DFT results

We ran r2SCAN meta-GGA on RbCa2Nb3O10 in P4/mmm and found that its shear elastic modulus is 34.2 GPa, its elastic modulus (E) is 92.1 GPa, its Poisson's ratio σ is 0.35, its crystallographic density D_x is 4.37 g/cm3, its K is 92.5 GPa and its universal anisotropy index A^U is 14.

When HfO7Si2Sr in #14 is calculated with r2SCAN meta-GGA, the shear elastic modulus is 57.5 GPa, the elastic modulus (E) is 147 GPa, the Poisson's ratio σ is 0.28, the crystallographic density D_x is 4.95 g/cm3, the K is 109 GPa and the universal anisotropy index A^U is 0.75.

When C3N2OZr6 in #12 is calculated with r2SCAN meta-GGA, the shear elastic modulus is 164 GPa, the elastic modulus (E) is 400 GPa, the Poisson's ratio σ is 0.22, the crystallographic density D_x is 6.89 g/cm3, the K is 236 GPa and the universal anisotropy index A^U is 0.06.

When SnHPO4 (P21/c) is measured, the density is 4 g/cm³. We ran r2SCAN+rVV10 on SnHPO4 in P21/c and found that its shear elastic modulus is 17.4 GPa, its elastic modulus (E) is 44.5 GPa, its Poisson's ratio σ is 0.28, its crystallographic density D_x is 4.06 g/cm3, its K is 29.6 GPa and its universal anisotropy index A^U is 1.4.

Measurements on HgSe (F-43m) find a shear modulus of 14.8 GPa (isotropic average of measured elastic constants), a Poisson's ratio of 0.361 (isotropic average of measured elastic constants), a density of 8.25 g/cm³ (300 K) and a bulk modulus of 53.8 GPa. We ran r2SCAN+rVV10 on zinc-blende mercury selenide and found that its shear elastic modulus is 12.6 GPa, its elastic modulus (E) is 34.9 GPa, its Poisson's ratio σ is 0.39, its crystallographic density D_x is 8.00 g/cm3, its K is 53.4 GPa and its universal anisotropy index A^U is 1.8.

When SrRhGa in P4/nmm is calculated with r2SCAN meta-GGA, the shear elastic modulus is 29.3 GPa, the elastic modulus (E) is 70.8 GPa, the Poisson's ratio σ is 0.21, the crystallographic density D_x is 6.02 g/cm3, the K is 33.4 GPa and the universal anisotropy index A^U is 1.5.

When BaIr4Sn6 in I-42m is calculated with r2SCAN meta-GGA, the shear elastic modulus is 51.2 GPa, the elastic modulus (E) is 135 GPa, the Poisson's ratio σ is 0.32, the crystallographic density D_x is 11 g/cm3, the K is 123 GPa and the universal anisotropy index A^U is 3.2.

When Sc2O2Se in P-3m1 is calculated with r2SCAN meta-GGA, the shear elastic modulus is 76.7 GPa, the elastic modulus (E) is 194 GPa, the Poisson's ratio σ is 0.26, the crystallographic density D_x is 4.66 g/cm3, the K is 137 GPa and the universal anisotropy index A^U is 0.23.

We ran r2SCAN meta-GGA on orthorhombic B2CU and found that its shear elastic modulus is 153 GPa, its elastic modulus (E) is 360 GPa, its Poisson's ratio σ is 0.17, its crystallographic density D_x is 10.2 g/cm3, its K is 181 GPa and its universal anisotropy index A^U is 0.30.

When Pt12Sc3Ta in #123 is calculated with r2SCAN meta-GGA, the shear elastic modulus is 104 GPa, the elastic modulus (E) is 272 GPa, the Poisson's ratio σ is 0.30, the crystallographic density D_x is 17.5 g/cm3, the K is 232 GPa and the universal anisotropy index A^U is 0.33.

We ran r2SCAN meta-GGA on InNiSc3 in #194 and found that its shear elastic modulus is 42.6 GPa, its elastic modulus (E) is 107 GPa, its Poisson's ratio σ is 0.26, its crystallographic density D_x is 4.82 g/cm3, its K is 72.8 GPa and its universal anisotropy index A^U is 0.29.

When Pt6SbSn in #123 is calculated with r2SCAN meta-GGA, the shear elastic modulus is 44.4 GPa, the elastic modulus (E) is 125 GPa, the Poisson's ratio σ is 0.40, the crystallographic density D_x is 17.8 g/cm3, the K is 213 GPa and the universal anisotropy index A^U is 0.01.

We ran r2SCAN meta-GGA on S8YZr4 in #166 and found that its shear elastic modulus is 41.5 GPa, its elastic modulus (E) is 102 GPa, its Poisson's ratio σ is 0.22, its crystallographic density D_x is 4.00 g/cm3, its K is 58.8 GPa and its universal anisotropy index A^U is 0.80.

When LaIrIn5 in P4/mmm is calculated with r2SCAN meta-GGA, the shear elastic modulus is 42.9 GPa, the elastic modulus (E) is 109 GPa, the Poisson's ratio σ is 0.27, the crystallographic density D_x is 8.87 g/cm3, the K is 77.3 GPa and the universal anisotropy index A^U is 0.06.

We ran r2SCAN+rVV10 on KDy(C2O4)(SO4)·H2O in P21/c and found that its shear elastic modulus is 26.8 GPa, its elastic modulus (E) is 69.6 GPa, its Poisson's ratio σ is 0.30, its crystallographic density D_x is 3.68 g/cm3, its K is 56.0 GPa and its universal anisotropy index A^U is 0.87.

When Ba5O10Ru2 in #20 is calculated with r2SCAN meta-GGA, the shear elastic modulus is 37.8 GPa, the elastic modulus (E) is 98.7 GPa, the Poisson's ratio σ is 0.31, the crystallographic density D_x is 6.29 g/cm3, the K is 81.6 GPa and the universal anisotropy index A^U is 0.42.